First-principles data

[HSE06@PBE] monoclinic Al₂PAs (Cm, monoclinic), in the unit cell of Ga₂PAs: calculated lowest direct band-gap energy E_dir = 2.414 eV
[HSE06@PBE] monoclinic LuGa₂AlO₆ (Cm, monoclinic): calculated lowest direct band-gap energy E_dir = 4.655 eV
[GFN1-xTB (tight binding)] cubic B₄SbP₃ (P4̄3m, cubic), +3% equibiaxial strain in (110), other strain components zero: calculated lowest direct band-gap energy E_dir = 1.336 eV
[r2SCAN] BaSrTi2O6 (I4mm), +1.2% biaxial strain in the (001) plane: calculated lowest direct band-gap energy E_dir = 2.201 eV [measured: BaSrTi2O6 (alloy, Pm-3m): smallest direct gap 3.96 eV (film, optical transmittance)]
[HSE06] Mo4S3Se3Te2 (P3m1): calculated lowest direct band-gap energy E_dir = 1.139 eV
[HSE03] KNaMg2As2 (P4mm), +3% biaxial strain in the (100) plane: calculated lowest direct band-gap energy E_dir = 1.258 eV
[r2SCAN] TiSiO4 (P63mc), on the lattice of SnSiO4: calculated lowest direct band-gap energy E_dir = 4.071 eV
[AM05] anatase HfO2 (I41/amd): calculated lowest direct band-gap energy E_dir = 4.708 eV [measured: HfO2 (monoclinic, P21/c): smallest direct gap 5.61 eV (powder, 300 K, diffuse reflectance)]